| Compound | Space group | Case | Theory | Remark | Result | measured |
|---|---|---|---|---|---|---|
| Pt2SnSe6 | P-3m1 | +0.5% biaxial strain parallel to (0001) | r²SCAN+D3(BJ) | - | volume 22.8 Å³ per atom | - |
| Zn2CdMg2Te5 | R3m | - | r2SCAN | - | lattice constant a 4.475 Å; lattice constant c 55.26 Å; density 4.833 g/cm³; mean distance to the nearest neighbour 2.722 Å | - |
| PbMg2S3 | P-3m1 | - | PBEsol | without LO-TO splitting | highest zone-center phonon 344 cm⁻¹ | - |
| osbornite (titanium nitride) | - | - | MS-B86bl | - | volume 9.6 Å³ per atom | volume = 9.51 Å³/atom (diffraction) |
| Re4S4Te3Se | R3m | +0.5% biaxial strain in the (0001) plane | PET-OMat-S (machine-learned potential) | - | lowest optical phonon at the zone centre (negative if imaginary) 96.44 cm⁻¹ | - |
| Ba3SSe2 | Immm | - | LDA | - | volume 33.1 Å³ per atom | - |
| In6NP4As | R3 | -2% biaxial strain parallel to (0001) | LDA | - | volume 22.7 Å³ per atom | - |
| PdBaGe3 | Fmm2 | - | r2SCAN | - | volume 21.8 Å³ per atom | - |
| HgLi2Br4 | P-42m | - | r2SCAN | - | static dielectric constant 7.3 | - |
| Mo2ZrHf | Fm-3m | - | PBEsol+DMFT | - | largest lasting moment of a d shell in the paramagnet 0.295 μB; largest instantaneous moment of a d shell 1.810 μB; mass enhancement of the quasiparticles 1.138 | - |
| Pb4SSeTe2 | R-3m | - | PBEsol | without LO-TO splitting | highest zone-center phonon 187 cm⁻¹ | - |
| InAl2P2As | I-4m2 | - | PBEsol | - | static dielectric constant 11.9 | - |
| Mg2CaP2O8 | P-3 | - | HSE06 | - | calculated band gap 6.81 eV | - |
| YBO2Se | Cmc2_1 | - | HSE06 | - | lattice constant a 5.632 Å; lattice constant b 16.59 Å; lattice constant c 4.170 Å; density 3.592 g/cm³; mean distance to the nearest neighbour 1.825 Å; mean distance from Se to its 5 nearest neighbours 2.960 Å | a = 5.662, b = 16.586 Å (on the paper's own axes) |
| chalcopyrite zinc germanium arsenide | I-42d | +3.6% biaxial strain parallel to (110) | LDA | - | energy relative to the unstrained cell 25.60 meV/atom; mean in-plane stress, positive in tension 5.051 GPa | - |
| SrMgSe2 | R-3m | +1.5% biaxial strain in the (0001) plane | PBEsol0 | - | calculated band gap 3.53 eV | - |
| Hg3Cd3Se5Te | P3m1 | -1.5% biaxial strain parallel to (10-10) | N12 | - | volume 29.5 Å³ per atom | - |
| Zn2AuZr3 | P4mm | - | LDA | - | density of states within about 0.2 eV of the Fermi level 0.497 states/eV per atom | - |
| SnGeTe | P4/nmm | - | PBEsol+SOC | - | density of states within about 0.2 eV of the Fermi level 0.414 states/eV per atom | - |
| Zr3TiS8 | R-3m | at 4 GPa | optB86b-vdW | doubtful: the gap is so narrow that the bands may be crossed or inverted | calculated band gap 0.02 eV | - |
| Cd3HgS2Te2 | P3m1 | +1% uniaxial strain along [0001] | r2SCAN | - | lattice constant a 4.384 Å; lattice constant c 14.57 Å; density 5.869 g/cm³; mean distance to the nearest neighbour 2.633 Å; shortest distance from Cd to its first shell of neighbours 2.550 Å; longest distance from Cd to its first shell of neighbours 2.858 Å | - |
| Co2Si3 | P-3m1 | - | r2SCAN | - | phonon-limited resistivity at 300 K 25.2 μΩ cm | - |
| AlGa4P4As | Imm2 | - | optB86b-vdW | doubtful: it includes the strain energy of another functional's geometry | formation energy -0.44 eV per atom | - |
| Cd2Li2PSb | R3m | - | SevenNet-0 (machine-learned potential) | without LO-TO splitting | highest zone-center phonon 279 cm⁻¹ | - |
| NaTe | P-1 | - | r2SCAN | - | density 3.511 g/cm³; mean distance to the nearest neighbour 2.991 Å; lattice constant a 5.226 Å; lattice constant b 5.456 Å; lattice constant c 6.182 Å; mean distance from the Te site to its first shell of neighbours 2.852 Å | - |
| cubic antiperovskite Ca3GeO | - | at 8 GPa | BLYP | - | volume 19.5 Å³ per atom | Ca3GeO (Pm-3m) at ambient pressure: volume = 21.14 Å³/atom (diffraction) |
| Pt2Sn3S8Se2 | P3m1 | ε_[11-20] = -0.5%, uniaxial | r²SCAN+D3(BJ) | - | lattice constant a 3.642 Å; lattice constant c 28.56 Å; density 5.893 g/cm³; mean distance to the nearest neighbour 2.512 Å; shortest distance from Pt to its first shell of neighbours 2.407 Å; longest distance from Pt to its first shell of neighbours 2.486 Å | - |
| ZnMg3Se4 | Amm2 | - | r2SCAN | - | volume 25.4 Å³ per atom | - |
| VO2 | Fm-3m | - | r2SCAN | doubtful | formation energy -2.30 eV per atom | V2O4 (P21/c): formation enthalpy = -342 kcal/mol, or -2.47 eV/atom (298 K) |
| C2H3AgClN | P21/m | at 1.5 GPa | HSE06+D3(BJ) | - | calculated band gap 4.37 eV | - |
| Nb2WAl3 | R-3m | - | optB86b-vdW | - | density of states within about 0.2 eV of the Fermi level 0.641 states/eV per atom | - |
| CaRbCO3F | P-6m2 | fixed RbSrCO3F cell | r2SCAN | - | mean distance to the nearest neighbour 1.847 Å; mean distance from the Ca site to its 8 nearest neighbours 2.591 Å | - |